Calculated properties

Q: What does r2SCAN+rVV10 give for ReW2VZr2O16 [Pm]?
A: The calculated density is 5.59 g/cm^3, the energy above the convex hull of competing phases is 52 meV per atom and the cohesive energy (E_coh) is 6.54 eV atom⁻¹.

Experimentally, InSbSe3 (Pnma) has a band gap of 0.92 eV (optical measurement).
Task: estimate the r2SCAN+rVV10 result for InSbSe3 [P321].
Answer: computed lowest direct bandgap 0.70 eV

Task: estimate the DFT-r2SCAN result for Nb5In2N6 [P-6m2].
Answer: highest magnetic moment on any atom 0.23 μ_B, volume magnetization μ0M 0.00 T, absolute spin polarisation at the Fermi level 0.00 % and lowest energy among non-FM spin configurations, referenced to FM -5 meV per magnetic atom

Q: What does DFT-r2SCAN give for Sc5Tl2N4 [P-3m1]?
A: The formation energy from the elements is -1.6 eV atom⁻¹.

Measurements on ThN (Fm-3m) find a work function of 3.1 eV.
Q: What does r2SCAN+rVV10 give for the (100) surface of rock-salt ThN [Fm-3m]?
A: The work function φ is 2.5 eV.

Q: What does DFT-r2SCAN give for CoLi5N3 [Imm2]?
A: The highest magnetic moment on any atom is 2.51 μ_B, the volume magnetization μ0M is 0.00 T and the lowest energy among non-FM spin configurations, referenced to FM is -265 meV per magnetic atom.

Task: estimate the DFT-r2SCAN result for Ta2ZrHfN6 [Amm2].
Answer: net magnetization 0.0 μ_B/atom

Task: estimate the DFT-r2SCAN result for Cr7FeMn4N12 [P4mm].
Answer: computed bandgap energy 0.0 eV

Task: estimate the DFT-r2SCAN result for Zn6Ba5Li5K6RbGeF36 [Cm].
Answer: formation energy from the elements -3.2 eV atom⁻¹

Task: estimate the DFT (LDA) result for GaLaN [P4/nmm].
Answer: calculated density 7.15 g/cm^3, energy above the convex hull of competing phases 90 meV per atom and DOS at the Fermi level 0.31 per eV per atom

Q: What does DD-r2SCANH with spin-orbit coupling give for V7YO19 [P63mc]?
A: The smallest vertical gap relative to the band gap Eg, both from DD-r2SCANH is 0.00 eV.

Task: estimate the r2SCAN+rVV10 result for Bi5La3O8I4Cl4 [Cmm2].
Answer: formation energy from the elements -2.0 eV atom⁻¹